DFT results

formula, symmetry, system, measured, theory, calculated smallest direct gap [eV]
6H-zinc(II) sulfide, -, -, band gap 3.84 eV (6H), DFT (LDA), 1.966
PbAs2Se2Te2, "R-3m, no. 166", "atomically thin sheet, thickness 1 layer", -, r2SCAN+rVV10, 1.111
Ga2TeSe, R3m, "sheet, 2 layers", "GaTe0.5Se0.5 (alloy, monoclinic, C2/m): band gap 1.8 eV (nanostructure, photoluminescence)", DFT (LDA), 0.876
matlockite-type SrFBr, "P4/nmm, no. 129", "(100) slab, 8.3 Å thick layer", -, PBE0@PBE, 6.124